Simulation summary

Calculations on Cu3Au-type Cu3Pt with r²SCAN+D3(BJ)-ATM+SOC yield a cell volume per atom of 12 Å³/atom.
With DFT (LDA), we obtain for ordered Sr0.5Ca0.5I2 (space group P2/m) ((100) biaxial strain, ε = -1%) a calculated direct gap E_g,dir of 3.507 eV.
Calculations on As2Ga6P3Sb (space group P-4m2) with GFN1-xTB (tight binding) yield a second-order elastic constant C44 of 38.35 GPa, a VRH Poisson's ratio of 0.288, a theoretical Vickers hardness (H_v, empirical model) of 4.703 GPa, a polycrystalline longitudinal sound velocity of 4.803 km/s, a polycrystalline transverse sound velocity of 2.623 km/s and a Debye temperature from elastic wave velocities of 302.2 K.
With DFT-PBEsol, we obtain for SiTi3 (space group Pm-3m) (remark: doubtful: the average over energy may be far from the value at the Fermi level itself, and can even change the other way) a density of states within about 0.2 eV of the Fermi energy of 1.245 states/eV per atom.
Calculations on Br2FLa (space group P63/mmc) (+0.75% [11-20] uniaxial strain) with rVV10 yield a strain energy of 0.322 meV per atom and a uniaxial tensile stress (negative in compression) of 0.510 GPa.
With DFT-r2SCAN, we obtain for Ag3Sn4 (space group R-3m) a cell volume per atom of 24 Å³/atom.
Calculations on AlCr3 (space group Fm-3m) with WC (remark: doubtful) yield a density of states within about 0.2 eV of the Fermi energy of 0.261 states/eV per atom, a mean Fermi speed of 2.273 10⁵ m/s, a spin polarization near E_F of -65.11 % and a largest local spin magnetic moment μ_spin of 2.503 Bohr magnetons.
With AM05, we obtain for Al3InP2Sb2 (space group P3m1) a cell volume per atom of 26 Å³/atom.
With mBEEF, we obtain for AgORb5STe (space group P4mm) an electron effective mass of 0.50 m₀.
Calculations on ordered Mg0.5Zn0.5Te (space group P-4m2) ((001) biaxial strain, ε = -1.5%) with DFT-PBEsol yield a frequency of the lowest Γ-point optical mode (negative values denote imaginary frequencies) of 37.41 cm^-1, a mean high-frequency relative permittivity of 7.136, a long-wavelength index of refraction (isotropic average) of 2.671 and an extraordinary minus ordinary refractive index of -0.032.
With DFT-PBEsol, we obtain for AgIn2 (space group R-3m) a frequency of the lowest Γ-point optical mode (negative values denote imaginary frequencies) of 41.05 cm^-1.
Calculations on PSn (space group R3m) with r²SCAN+D3(BJ) yield a cell volume per atom of 27 Å³/atom.
When unstrained AsGa (F-43m) is measured, the highest zone-centre phonon is 267.5 cm⁻¹ (zone-centre TO phonon). With bond-order (force field), we obtain for zinc-blende AsGa (space group F-43m) (+2.25% shear deformation between [001] and [110]) (remark: without LO-TO splitting) a highest phonon wavenumber at q = 0 (without LO–TO splitting) of 306 cm^-1.
Calculations on Rh3Sn (space group Pm-3m) with DFT-HSE06 (remark: doubtful: it includes the strain energy of another functional's geometry) yield a formation energy per atom of -0.4 eV per atom.
Calculations on C5Cr4 (space group I4/m) with MACE-MPA-0 (machine-learned potential) yield a formation energy per atom of 0.4 eV per atom.
Calculations on Cu2Pt (space group C2/m) with r²SCAN+rVV10 yield a density of states within about 0.2 eV of the Fermi energy of 0.446 states/eV per atom.
With DFT-r2SCAN, we obtain for HLiLu2O3 (space group Immm) a cell volume per atom of 10 Å³/atom.
With DFT-PBEsol, we obtain for Al4HfV2 (space group I4/mmm) a bulk modulus of 139 GPa.
With WC, we obtain for B2NP (space group Pmc21) ((001) biaxial strain, ε = +3.6%) a calculated direct gap E_g,dir of 0.830 eV.
With SevenNet-l3i5 (machine-learned potential), we obtain for ordered Sn0.5Ge0.125Si0.375 (space group R3m) (+6.75% shear deformation between [1-100] and [0001]) a strain energy of 4.576 meV per atom and a stress in shear of 0.861 GPa.
With GFN1-xTB (tight binding), we obtain for ordered Sn0.1Ge0.3Si0.6 (space group I-4m2) (-1% [110] uniaxial strain) a cell volume per atom of 23 Å³/atom.
Calculations on Ge2W (space group I4/mmm) with DFT-PBEsol (remark: without LO-TO splitting) yield a highest phonon wavenumber at q = 0 (without LO–TO splitting) of 269 cm^-1.
Calculations on Zn2ZrO4 (space group Fd-3m) with PET-MAD-S 1.6 (machine-learned potential) yield a cell volume per atom of 12 Å³/atom.
Calculations on AlCoLiV (space group F-43m) (+2.4% equibiaxial strain in (001), other strain components zero) with DFT-r2SCAN yield a strain energy of 14.21 meV per atom and an average in-plane stress (tensile positive) of 7.664 GPa.
Calculations on LiNiRhSc (space group F-43m) with PET-OMat-S (machine-learned potential) yield a formation energy per atom of -0.4 eV per atom.
With DFT-r2SCAN, we obtain for AgAlO2 (space group Pna21) (+1.5% [001] uniaxial strain) a d_max from O to its first coordination shell of 1.764 Å and a mean lateral strain ε_lat of -0.585 %.
With HISS, we obtain for IrTa (space group I41/amd) (remark: without LO-TO splitting) a highest phonon wavenumber at q = 0 (without LO–TO splitting) of 229 cm^-1.
Calculations on BrHSTl2 (space group P21/m) (under uniaxial strain of +2% in the [100] direction, other dimensions fixed) with DFT-PBEsol yield an ε_s of 31.
Calculations on Al3As3GaSb (space group Pmm2) with r²SCAN+D4 yield a calculated band gap of 1.1 eV.
Calculations on Cu3VS3Se (space group R3m) (+0.75% uniaxial strain along [11-20]) with DFT-PBEsol (remark: without LO-TO splitting) yield a highest phonon wavenumber at q = 0 (without LO–TO splitting) of 444 cm^-1.
With GW (G0W0 from r²SCAN), we obtain for Al5N6Sc (space group P-4m2) ((110) biaxial strain, ε = +1.6%) a calculated band gap of 4.1 eV.
With TM, we obtain for Heusler InPt2Sc a density of states within about 0.2 eV of the Fermi energy of 0.442 states/eV per atom and a mean Fermi speed of 7.434 10⁵ m/s.